PBEsol gives Si$_5$C$_3$Ge$_2$ (space group No. 119) a lowest Γ-point phonon frequency excluding acoustic modes (imaginary reported as negative) of 68.37 cm-1. HSE06 gives TaVN2 (space group P321) a density of states within about 0.4 eV of the Fermi energy of 0.173 states/eV per atom. r2SCAN predicts that ZnTe (space group No. 160) has a lowest Γ-point phonon frequency excluding acoustic modes (imaginary reported as negative) of 30.59 cm-1, a mean electronic dielectric constant ε$_∞$ of 7.693 and a polarization-averaged long-wavelength refractive index of 2.774. As measured, ZnTe (F-43m) has an electronic permittivity of 7.28. As measured, ZnTe (zincblende, F-43m) has a refractive index of 2.72 (at 2870 nm). HSE06 gives Ga5Al3Sb4As4 (space group Amm2) a formation enthalpy of -0.36 eV/atom. r2SCAN-L gives Cs$_2$CdCl$_2$Br$_2$ (space group No. 139) a formation enthalpy of -1.80 eV/atom. DD-r2SCANH gives Sr$_2$AlO$_3$H (space group No. 107) a theoretical minimum direct band gap of 7.299 eV. r2SCAN predicts that CuGe2Sb3 (space group Imm2) (remark: metallic, and in good metals electrons carry most of the heat; the lattice part leaves out scattering by electrons, so may be too high) has a lowest Γ-point phonon frequency excluding acoustic modes (imaginary reported as negative) of 54.13 cm-1, a mean phonon thermal conductivity κ$_{ph}$ at a temperature of 300 K of 17.05 W/m·K and a mean κ$_{lat}$ of the monoisotopic crystal at T = 300 K of 17.48 W/m·K. PBEsol gives IrAl$_4$ (space group No. 166) a density of states within about 0.2 eV of the Fermi energy of 0.415 states/eV per atom. r2SCAN gives AuLiCuPSe$_4$ (space group No. 82) (remark: doubtful) a harmonic average of the effective mass of holes over crystal directions of 0.874 m0. r2SCAN+SOC predicts that Sc$_2$Bi$_3$Sb$_3$S$_{12}$ (space group No. 146) (remark: doubtful: it includes the strain energy of another functional's geometry) has an alloy formation enthalpy from the R-3 parent compounds ScBi$_3$S$_6$ and ScSb$_3$S$_6$ of 0.377 meV/atom. MS1 predicts that KIBr$_2$ (space group No. 166) has a m$_e$* of 1.00 m0. HSE12 gives CaRu2S5O (space group Cm) a theoretical band gap of 0.00 eV.